Calculated properties

GFN1-xTB (tight binding) run on Cu in Fm-3m finished: volume per atom = 14.0 Å^3/atom [lab value: volume 11.81 Å³/atom (diffraction)]
GW (G0W0@PBE) run on ordered Sc0.25In0.25Al0.5N in Pm, +1.5% biaxial strain in the (100) plane finished: theoretical lowest direct band-gap energy E_dir = 3.145 eV